With DFT-LDA, we obtain for a sheet of In2Ga2S3Se (space group Cm) (1 layer) a calculated smallest valence-to-conduction band gap at the same k-point of 1.834 eV. Calculations on the (100) orthorhombic BaGeO3 surface (6.8 Å film) with HSE06 hybrid DFT yield a calculated smallest valence-to-conduction band gap at the same k-point of 5.152 eV. Calculations on CuGaSTe (space group Cc) with HSE06 hybrid DFT yield a calculated smallest valence-to-conduction band gap at the same k-point of 1.712 eV. With HISS, we obtain for a 2D sheet of KSnFI2 (space group P2_1/m) (2 layers) a calculated smallest valence-to-conduction band gap at the same k-point of 3.712 eV and a hole effective mass (harmonic mean over directions) of 0.770 m_e. With r2SCAN meta-GGA, we obtain for the (11-20) ordered In0.5Al0.5As0.5Sb0.5 surface (space group P3m1) (10.8 Å film) a calculated smallest valence-to-conduction band gap at the same k-point of 1.290 eV. When bulk GaAs0.5Sb0.5 (alloy, F-43m) is measured, the band gap is 0.81 eV. Calculations on the (100) ordered GaAs0.5Sb0.5 surface (space group Pmn2_1) (4.2 Å film) with HISS yield a calculated smallest valence-to-conduction band gap at the same k-point of 2.297 eV. With HSEsol, we obtain for the (100) Cs2SnCl4Br2 surface (space group I4/mmm) (3.8 Å film) a calculated smallest valence-to-conduction band gap at the same k-point of 3.897 eV. Calculations on the (010) Ag2SiTe3 surface (space group Cc) (19.9 Å film) with HSE06 hybrid DFT yield a calculated smallest valence-to-conduction band gap at the same k-point of 1.376 eV. When bulk SiC (3C, F-43m) is measured, the smallest direct gap is 6.0 eV (298 K). With DFT-LDA, we obtain for a 2D sheet of SiC (space group R3m) (3 layers) a calculated smallest valence-to-conduction band gap at the same k-point of 1.515 eV. Experiment gives In0.4Ga0.6P (alloy, F-43m) a band gap of 1.85 eV (approximate; 30-35 nm film made by In ion implantation of GaP(111) and annealing). With HSEsol+SOC, we obtain for the (100) ordered In0.4Ga0.6P surface (space group I-4m2) (7.9 Å film) a calculated smallest valence-to-conduction band gap at the same k-point of 2.061 eV. Experiment gives bulk Ga5PAs4 (alloy, F-43m) a band gap of 1.62 eV (300 K). With WC, we obtain for the (100) surface of Ga5PAs4 (space group I-4m2) (4.0 Å film) a calculated smallest valence-to-conduction band gap at the same k-point of 1.629 eV. With DFT (PBEsol), we obtain for SrYAgSTe2 (space group Cmcm) a calculated smallest valence-to-conduction band gap at the same k-point of 1.084 eV. With SCAN+rVV10, we obtain for the (100) Sr2MgSb2 surface (space group Cmc2_1) (9.5 Å film) a calculated smallest valence-to-conduction band gap at the same k-point of 0.841 eV. With rVV10, we obtain for a 2D sheet of TeSe2 (space group R-3m) (2 layers) a calculated smallest valence-to-conduction band gap at the same k-point of 0.683 eV. With BEEF-vdW, we obtain for NaRhS2 (space group P-3m1) a calculated smallest valence-to-conduction band gap at the same k-point of 1.071 eV. Calculations on a 2D sheet of Sb2OSSe (space group C2/m) (1 layer) with rVV10 yield a calculated smallest valence-to-conduction band gap at the same k-point of 1.698 eV. With TASK, we obtain for the (100) HgTlCl surface (space group P4/nmm) (4.4 Å film) a calculated smallest valence-to-conduction band gap at the same k-point of 4.455 eV. With HISS+SOC, we obtain for the (101) BeCu2I4 surface (space group I-42m) (21.0 Å film) a calculated smallest valence-to-conduction band gap at the same k-point of 4.082 eV. Calculations on Sr2TiO3F2 (space group P4/nmm) with HSE12s yield a calculated smallest valence-to-conduction band gap at the same k-point of 5.142 eV and a hole effective mass (harmonic mean over directions) of 1.368 m_e. Experiment gives Si (phase not stated) a smallest direct gap of 3.4 eV (4.2 K, at Γ point). With HLE16, we obtain for Si (space group P2_1/m) a calculated smallest valence-to-conduction band gap at the same k-point of 0.983 eV. With HSE06 hybrid DFT, we obtain for the (100) ordered In0.2Ga0.8P0.8Sb0.2 surface (space group Imm2) (7.9 Å film) a calculated smallest valence-to-conduction band gap at the same k-point of 1.795 eV. With HSE06+D3, we obtain for PbZnTe2 (space group P3m1) a calculated smallest valence-to-conduction band gap at the same k-point of 0.725 eV and a hole effective mass (harmonic mean over directions) of 0.272 m_e. Calculations on ordered LaP0.8As0.2 (space group Immm) with HSE06 hybrid DFT (remark: doubtful: the gap is so narrow that the bands may be crossed or inverted) yield a calculated smallest valence-to-conduction band gap at the same k-point of 0.474 eV. With HSE06 hybrid DFT, we obtain for the (001) CsHg2InSe4 surface (space group I222) (13.8 Å film) a calculated smallest valence-to-conduction band gap at the same k-point of 2.642 eV.